compound	space group	functional	remark	result	experimental value
HP3-SiS₂	-	PBE	without LO-TO splitting	highest zone-center phonon frequency 529 cm⁻¹	SiS2 (bulk chain structure of edge-sharing tetrahedra, Ibam): highest zone-centre phonon = 630 cm⁻¹ (Raman)
Y4SbO4Cl	P2/m	MACE-MPA-0 (machine-learned potential)	-	lowest optical phonon at the zone centre (negative if imaginary) -62.47 cm⁻¹	-